At the CHGNet 0.3.0 (machine-learned potential) level, ilmenite sodium antimonate shows a cell volume per atom of 13.6 Å3/atom. In experiments on it, the volume is 12.92 Å³/atom (diffraction).
According to DFT-PBEsol, AlIrRuTi (No. 99) has a C44 of 122.5 GPa, an isotropic Poisson ratio (VRH) of 0.312, a v_L (polycrystal) of 5.822 km s⁻¹, a transverse wave speed c_T in a polycrystalline solid of 3.043 km s⁻¹ and a Debye characteristic temperature from elastic data of 422.3 K.
According to HSE06@PBE, Sr4AsNbO8 (C2/m) has a calculated direct gap E_g,dir of 2.059 eV.
At the BLYP level, CoCu3 (Cmmm) (+3% uniaxial strain along [100]) shows a calculated band gap of 0.00 eV.
At the DFT (r2SCAN) level, half-Heusler ErNiSb (F-43m) shows a net magnetization of 1.00 μB per atom.
At the PBE+D3 level, α-lithium aluminate (No. 166) shows an average electron effective mass of 0.51 mₑ.
At the DFT-PBEsol level, ordered PtGe0.375Si0.625 (No. 6) (+1% isotropic strain within the (001) plane) shows a cell parameter a of 5.720 angstrom, a b-axis length of 3.661 angstrom, a c of 11.89 angstrom, a crystal density of 12.79 g/cm^3, a nearest-neighbor distance averaged over all atoms of 2.450 angstrom and a shortest Ge–X distance (X in the first shell) of 2.492 angstrom.
At the DFT (r2SCAN) level, Al2Sc3YN6 (No. 5) (-2% isotropic strain within the (001) plane) shows a harmonic mean of the directional hole effective masses of 0.432 mₑ, a strain energy of 14.47 meV per atom and a mean biaxial stress (tension positive) of -10.89 GPa.
At the DFT (r2SCAN) level, CuAu-type Ga0.5In0.5P (at 1.5 GPa) shows a cell parameter a of 3.977 angstrom, a c of 5.685 angstrom, a crystal density of 4.553 g/cm^3, a nearest-neighbor distance averaged over all atoms of 2.410 angstrom and a mean In-site bond distance (CN = 4) of 2.517 angstrom.
At the DFT-PBEsol level, W3TaN4 (No. 25) shows a ΔE_f of -0.56 eV atom⁻¹.
According to SevenNet-0 (machine-learned potential), Ta2CN (No. 187) has a lowest zone-center optical phonon frequency (negative if imaginary) of 87.42 cm-1.
According to GFN1-xTB (tight binding), IrCo3Si8 (No. 65) (at 4 GPa) has a cell volume per atom of 14.0 Å3/atom.